compound	symmetry	case	theory	result	expt.
ordered Cd<sub>0.25</sub>Hg<sub>0.25</sub>Zn<sub>0.5</sub>S	P3m1	-	vdW-DF-cx	theoretical smallest valence-to-conduction band gap at the same k-point 0.720 eV	-
TiO<sub>2</sub>-II(100)	Pbcn	4.6 Å thick	HSE03	theoretical band gap 4.34 eV	TiO2 (Pbcn): band gap 3.18 eV (powder, nanostructure, valence-loss EELS and UV-VIS diffuse reflectance)